{"compound": "Sr2ZnO3", "space_group": "Immm, orthorhombic", "method": "MACE-MPA-0 (machine-learned potential)", "shear modulus (Hill average) [GPa]": 48.06, "Young's modulus (Hill average) [GPa]": 123.3, "Poisson's ratio (Hill average)": 0.283, "longitudinal speed of sound in a polycrystal [km/s]": 5.516, "transverse speed of sound in a polycrystal [km/s]": 3.032, "elastic Debye temperature [K]": 405.5}
{"compound": "RuRh8", "space_group": "I4/mmm, tetragonal", "system": "(100) slab, film thickness 16.0 Å", "method": "PBEsol", "surface energy [J/m2]": 2.9}
{"compound": "BeZnSe2", "space_group": "Cm", "system": "neutral Se interstitial, 32-atom cell, from the pure elements", "method": "r2SCAN+D4", "remark": "doubtful: it includes the strain energy of another functional's geometry", "formation energy [eV]": 2.5}
{"compound": "NiAs-type NbS", "space_group": "P63/mmc, hexagonal", "system": "tellurium atom occupying a sulfur lattice site (TeS), 1-in-18 replacement", "method": "optB88-vdW", "density of states within about 0.4 eV of the Fermi level [states/eV per atom]": 0.645}
{"compound": "Hf4Zn2In5", "space_group": "P2/m, monoclinic", "method": "PBEsol", "bulk modulus [GPa]": 104}
{"compound": "SrMnSi", "system": "(100)-cut slab, roughly 10 angstroms thick, using the ordered phase's crystallographic axes, outermost strontium atoms replaced by calcium", "method": "HSE12", "remark": "doubtful", "work function [eV]": 3.4}
{"compound": "TiAl2", "space_group": "P2/m, monoclinic", "method": "PBEsol", "volume [Å³/atom]": 16, "experimental value": "TiAl2 (Cmmm): volume 16.09 Å³/atom (diffraction)"}
{"compound": "Cd5ZnS2Se4", "space_group": "Cm", "system": "As substituting for Se (site 3 of 4), 1 in 12", "method": "PBEsol", "calculated widest gap near the Fermi level [eV]": 0.487, "calculated gap between filled and empty levels [eV]": 0.000}
{"compound": "Hf3TiV6Mo4", "space_group": "Cm, monoclinic", "method": "PBEsol", "density of states within about 0.4 eV of the Fermi level [states/eV per atom]": 1.325, "energy of mixing from Ti2V3Mo2 and Hf2V3Mo2 in the R-3m structure [meV/atom]": 1.293}
{"compound": "Sr5Pb3O8", "space_group": "Imm2, orthorhombic", "method": "r2SCAN+rVV10", "mean distance from Sr to its 4 nearest neighbours [Å]": 2.571}
{"compound": "V2GaC MAX phase", "system": "niobium atom occupying a gallium lattice site (Nb_Ga), 1-in-8 replacement", "method": "LDA", "density of states within about 0.4 eV of the Fermi level [states/eV per atom]": 0.574}
{"compound": "Au3Ge2", "space_group": "P-1, triclinic", "system": "(110) slab, film thickness 8.9 Å", "method": "PBEsol", "mean distance to the nearest neighbour [Å]": 2.528, "distance between the film's outermost nuclei [Å]": 7.597, "shortest distance between two atoms [Å]": 2.484}